formula, space group, system, theory, remark, result, experiment
HfNiGe, F-43m, (001) plane strained biaxially by -3.6%, r2SCAN meta-GGA, -, average volume per atom 15.7 Å³/atom, -
half-Heusler TiNiGe, -, -, DFT (PBEsol), -, harmonic average of the effective mass of holes over crystal directions 0.878 mₑ; isotropic shear modulus μ (Hill approximation) 90.42 GPa; VRH-averaged elastic modulus E 228.3 GPa; elastic stiffness c11 263.9 GPa; elastic stiffness c12 108.3 GPa, -
zinc-blende SiC, -, pressurized to 20 GPa, DFT (PBEsol), doubtful, harmonic average of the effective mass of holes over crystal directions 0.514 mₑ, "SiC (3C, F-43m) at ambient pressure: hole mass = 0.45 m_e"
TaNbC, P3m1, -, DFT (PBEsol), -, elastic stiffness c13 139.2 GPa; elastic stiffness c33 481.7 GPa; elastic stiffness c44 103.3 GPa; directionally averaged bare plasma frequency 2.962 eV; basal-plane Drude plasma energy ħω_p 2.878 eV; c-axis Drude plasma frequency 3.124 eV, -
ScIn2GaN4, R-3m, -, DFT (PBEsol), -, formation energy from the elements -0.46 eV atom⁻¹, -
fluorite-type SrCl2, Fm-3m, (110) plane strained biaxially by +1%, DFT (PBEsol), -, volumetric mass density 3.155 g/cm3; average nearest-neighbor distance 2.991 Å; minimum first-shell distance around Cl 2.991 Å; distance from chlorine to the furthest atom in its first coordination sphere 3.017 Å; lattice strain Δd/d0 of the (110) planes -1.016 %, "unstrained SrCl2 (fluorite, Fm-3m): density = 3.052 g/cm³ (300 K, X-ray)"
LiRhO2, R-3m, -, DFT (PBE), -, frequency of the lowest Γ-point optical mode (negative values denote imaginary frequencies) -181.9 cm-1, -
CaCl2-type CaBr2, Pnnm, -, PBE0@PBE, -, calculated minimum direct band gap 6.764 eV, -
Lu2InN3, P-3m1, -, PET-MAD-S 1.6 (machine-learned potential), -, average volume per atom 12.9 Å³/atom, -
TaVN2, P-6m2, -, DFT (PBE), -, formation energy from the elements -1.35 eV atom⁻¹, -
KNaTe, P4/nmm, -, DFT (PBEsol), -, volumetric mass density 3.093 g/cm3; average nearest-neighbor distance 3.237 Å; a-axis lattice constant 4.969 Å; lattice constant c 8.249 Å; mean distance between the sodium site and the 4 closest atoms 3.113 Å, -
NiAgIr2, P4/mmm, -, r2SCAN meta-GGA, -, B0 247 GPa, -
ScAuGe, P63mc, -, DFT (PBEsol), doubtful, ρ(300 K) 53.6 μΩ·cm, "resistivity = 60 μΩ cm (polycrystal, 300 K)"
Li3Au, Fm-3m, under uniaxial strain of +3% in the [001] direction, r2SCAN meta-GGA, doubtful: the differences between the cells may be largely numerical noise or rounding, direction-averaged ρλ 12.32 10⁻¹⁶ Ω m²; basal-plane ρλ 12.27 10⁻¹⁶ Ω m²; product of resistivity and electron mean free path along the c direction 12.42 10⁻¹⁶ Ω m², -
ScAuAl, P6_3mc, -, r2SCAN meta-GGA, -, electronic density of states near the Fermi level (within about 0.2 eV) 0.475 states/eV per atom, -
TaMo, P4/nmm, 4:4 superlattice, DFT (PBEsol), -, basal-plane ρe-ph at room temperature 7.611 μΩ·cm; c-axis electron-phonon resistivity at room temperature 13.10 μΩ·cm; EPC constant λ 0.444; electron mean free path λ (300 K) 9.751 nm, -
rock-salt HfN, -, -, DFT-LDA, -, electronic density of states near the Fermi level (within about 0.4 eV) 0.295 states/eV per atom, -
B2NP, P3m1, (0001) plane strained biaxially by -0.75%, GFN1-xTB (tight binding), -, harmonic average of the effective mass of holes over crystal directions 0.367 mₑ; E(ε) − E(0) 1.610 meV atom⁻¹; ⟨σ∥⟩ (tension positive) -3.904 GPa, -
delafossite CuRhO2, -, (0001) plane strained biaxially by +1.6%, optB88-vdW, -, E(ε) − E(0) 3.891 meV atom⁻¹; ⟨σ∥⟩ (tension positive) 3.160 GPa, -
YGaN2, P-4m2, -, DFT (PBEsol), -, average volume per atom 14.4 Å³/atom, -
half-Heusler TiNiSn, F-43m, -, DFT (PBEsol), -, me* 0.75 mₑ, "electron mass = 1.9 m_e (half-Heusler, polycrystal, 1.3e+19 carriers per cm³, 298 K, density-of-states, derived from Seebeck coefficient and carrier density, minor Ti6Sn5 and Sn phases, Seebeck and Hall)"
NbWAl6, Cmmm, -, r2SCAN meta-GGA, -, average volume per atom 15.3 Å³/atom, -
Ta3AlC, Pm-3m, -, r2SCAN meta-GGA, -, volumetric mass density 12.42 g/cm3; average nearest-neighbor distance 2.311 Å; a-axis lattice constant 4.269 Å; mean distance between the tantalum site and the 2 closest atoms 2.134 Å, -
TiSiC2, P3m1, -, WC, -, harmonic average of the effective mass of holes over crystal directions 0.350 mₑ, -
alpha′-Ag3In, Pm-3m, at 2.5 GPa, DFT (PBEsol), -, a-axis lattice constant 4.108 Å; volumetric mass density 10.50 g/cm3; average nearest-neighbor distance 2.905 Å; minimum first-shell distance around Ag 2.905 Å; distance from silver to the furthest atom in its first coordination sphere 2.905 Å; (V − V0)/V0 -2.303 %, Ag3In (Pm-3m) at ambient pressure: a = 4.144 Å (diffraction)
In2Ni, I4/mcm, -, DFT (PBEsol), -, formation energy from the elements -0.15 eV atom⁻¹, -
BeHgZnTe3, P3m1, -, DFT (PBE), -, formation energy from the elements -0.28 eV atom⁻¹, -
fcc Ba, -, -, RPBE, -, average volume per atom 56.9 Å³/atom, "Ba (Im-3m): volume = 63.44 Å³/atom (300 K, diffraction)"
AlB2N2P, I-4m2, -, DFT (PBE), doubtful: it includes the strain energy of another functional's geometry, formation energy from the elements -0.73 eV atom⁻¹, -
cubic VFeSb, -, -, HSE06 hybrid DFT, -, calculated VBM–CBM gap 1.39 eV, -
diamond-cubic Ge, Fd-3m, at 0.5 GPa, DFT (PBEsol), -, a-axis lattice constant 5.658 Å; volumetric mass density 5.328 g/cm3; average nearest-neighbor distance 2.450 Å; minimum first-shell distance around Ge 2.450 Å; distance from germanium to the furthest atom in its first coordination sphere 2.450 Å; (V − V0)/V0 -0.728 %, "Ge (Fd-3m) at ambient pressure: a = 5.65 Å (single crystal, 300 K); Ge (fcc, Fd-3m) at ambient pressure: density = 5.32 g/cm³ (293 K)"
A15 Mo3Ga, -, -, r2SCAN meta-GGA, -, formation energy from the elements -0.19 eV atom⁻¹, "formation enthalpy = -66.4 kJ/mol (powder, high-temperature direct synthesis calorimetry)"